With PET-MAD-S 1.6 (machine-learned potential), we obtain for GeSc2Se2Te2 (space group No. 119) a cell volume per atom of 26.2 A^3/atom.
Calculations on GeO2 (space group No. 5) with PBE yield a cell volume per atom of 20.1 A^3/atom. When GeO2 (P42/mnm) is measured, the volume is 9.26 Å³/atom (diffraction).
With PBEsol, we obtain for Ru3WO8 (space group No. 47) (-0.5% biaxial strain in the (001) plane) a cell volume per atom of 10.5 A^3/atom.
With r2SCAN, we obtain for ZnCdMg2O4 (space group No. 12) (-1% biaxial strain in the (100) plane) a cell volume per atom of 10.4 A^3/atom.
With PBE, we obtain for PtCo2RuSi8 (space group No. 160) a cell volume per atom of 14.2 A^3/atom.
Calculations on NbTaK2O6 (space group No. 123) with PBE yield a cell volume per atom of 13.1 A^3/atom.
With rev-vdW-DF2, we obtain for B2NSb (space group No. 187) a cell volume per atom of 18.0 A^3/atom.
Calculations on SiMoN2Cl4 (space group No. 38) with rev-vdW-DF2 yield a cell volume per atom of 25.2 A^3/atom.